DFT results

r²SCAN gives Cs7CNCl6 (space group P1) an atomic volume of 33.6 Å^3/atom.
r²SCAN+rVV10 predicts that NbSbSe4 (space group P2/m) has an atomic volume of 25.3 Å^3/atom.
r²SCAN gives GaO (space group Pbca) an atomic volume of 14.3 Å^3/atom.
r²SCAN+rVV10 gives Sn2Pd2S15 (space group P1) an atomic volume of 23.8 Å^3/atom.
r²SCAN predicts that AlFe4GeO8 (space group P213) has an atomic volume of 10.1 Å^3/atom.
r²SCAN+rVV10 gives TeS7 (space group P212121) an atomic volume of 27.9 Å^3/atom.
r²SCAN gives IrRu3O8 (space group Immm) an atomic volume of 10.5 Å^3/atom.
r²SCAN predicts that antiperovskite Rb3AuO (space group Pm-3m) has an atomic volume of 33.5 Å^3/atom. When it is measured, the volume is 33.29 Å³/atom (diffraction).